Calculated properties

Within DFT (PBE), yttrium manganese tin germanide (YMn6Sn4Ge2) in P6/mmm is found to have a formation energy of -0.23 eV/atom. Ge substituting for Sb in LiSbSe2 in P21/m (25% Ge) was studied in DFT (PBE) (remark: doubtful: the moment doesn't fit the electron count, so bands are partly filled on this k-mesh), where its theoretical gap between filled and empty levels equals 0.000 eV. Within vdW-DF-cx, iron cobalt nickel boride (FeCoNi2B2) in Fmm2 is found to have a theoretical band gap of 0.00 eV. Experimentally, LiNbO3 (R3c) has a shear modulus of 68 GPa and a Young's modulus of 170 GPa. Within vdW-DF2, ilmenite-type lithium niobate in R-3 is found to have a shear modulus (Hill average) of 30.18 GPa, a Young's modulus (Hill average) of 80.34 GPa, an elastic constant C11 of 199.1 GPa, an elastic constant C12 of 89.32 GPa, an elastic constant C13 of 19.07 GPa and an elastic constant C33 of 114.8 GPa. A (11-20) slab of hafnium niobium carbide (HfNbC2) in R-3m (8.0 Å film) was studied in DFT (PBE), where its work function equals 3.61 eV. Cs on the Ba site (Cs_Ba) in barium copper zinc arsenide (BaCuZnAs2) in I-4m2 (1 in 5) was studied in DFT (PBE), where its lattice constant a equals 4.160 Å, its lattice constant c equals 13.08 Å, its mean distance from the doped site to its 20 nearest neighbours equals 3.764 Å and its change in volume per atom equals 2.094 %. A neutral vacancy on the Ta sublattice (V_Ta) in tantalum molybdenum selenide (TaMoSe4) in P-6m2 (24-atom cell) was studied in PBE+D3(BJ), where its density of states within about 0.4 eV of the Fermi level equals 0.300 states/eV per atom. A (0001) slab of In (indium) in P63/mmc (8.1 Å film) was studied in WC, where its density of states within about 0.2 eV of the Fermi level equals 0.512 states/eV per atom. zinc cadmium bismuth oxide (ZnCdBi4O12) in Pm was studied in DFT (r2SCAN) (remark: doubtful: the gap is so narrow that the bands may be inverted), where its electron effective mass equals 0.34 m_e. Within DFT (PBEsol), SnSi2Ge3 in Pmn21 is found to have a formation energy of 0.06 eV/atom. As measured, bulk Tl3AsSe3 (R3m) has a band gap of 1.3 eV. The (11-20) surface of Tl3AsSe3 in R3m (4.9 Å film) was studied in HSE06@PBE, where its theoretical smallest direct gap equals 2.400 eV. ordered LuSe0.75S0.25 in Pm-3m was studied in PET-OMAD-S (machine-learned potential), where its shear modulus (Hill average) equals 16.86 GPa, its Young's modulus (Hill average) equals 47.48 GPa, its highest zone-centre vibration of the computed cell equals 223.4 cm⁻¹ and its energy of mixing from LuS and LuSe in the Fm-3m structure equals 16.52 meV/atom. Within AM05, Mo3WGe4Si4 in I4mm is found to have a theoretical band gap of 0.00 eV. Experimentally, bulk InN (P63mc) has a band gap of 0.7 eV (300 K, direct). Within DFT (PBE), the (11-20) surface of wurtzite InN in P63mc (3.6 Å film) is found to have a theoretical smallest direct gap of 1.249 eV. N on the S site (N_S) (site 4 of 5) in ordered WS1.25Se0.75 in P3m1 (1 in 15) was studied in PBE+D3(BJ) (remark: doubtful), where its net spin moment of the cell equals 0.241 μB and its largest spin moment on one atom equals 0.044 μB. A sheet of Ge2BiSb3Te8 in Cm (2 layers) was studied in optB88-vdW (remark: doubtful: the gap is so narrow that the bands may be crossed or inverted), where its theoretical smallest direct gap equals 0.041 eV. Within DFT-LDA, chalcopyrite cadmium silicon arsenide in I-42d is found to have a volume of 23.2 Å³/atom. Within DFT (PBEsol), double perovskite LiBa2ReO6(110) (8.6 Å film) is found to have a theoretical band gap of 1.66 eV. Measurements on BiSbO4 (C2/c) find b = 4.889 Å (powder XRD, on the paper's own axes). Within DFT (PBE), monoclinic BiSbO4 in C2/c is found to have a lattice constant a of 12.16 Å, a lattice constant b of 4.971 Å and a lattice constant c of 5.645 Å. Within hybrid DFT (HSE06), tin silicide (SnSi11) in P-4m2 is found to have a theoretical widest gap near the Fermi level of 0.860 eV and a theoretical gap between filled and empty levels of 0.860 eV. Experimentally, SiO2 (phase not stated) has a mean surface energy of 0.287 J/m². A (100) slab of stishovite (silica) in P42/mnm (8.5 Å film) was studied in optB88-vdW, where its surface energy equals 1.61 J/m2. Within DFT (PBE), Ti2NO(11-20) in R-3m (9.0 Å film) is found to have a density of states within about 0.2 eV of the Fermi level of 0.689 states/eV per atom. Within DFT (PBEsol), Ga on the Zn site (Ga_Zn) in calcium zinc antimonide (CaZn2Sb2) in P-3m1 (1 in 12) is found to have a density of states within about 0.4 eV of the Fermi level of 0.134 states/eV per atom. Within MACE-MPA-0 (machine-learned potential), PbGeSi8 in Cm is found to have a volume of 22.5 Å³/atom.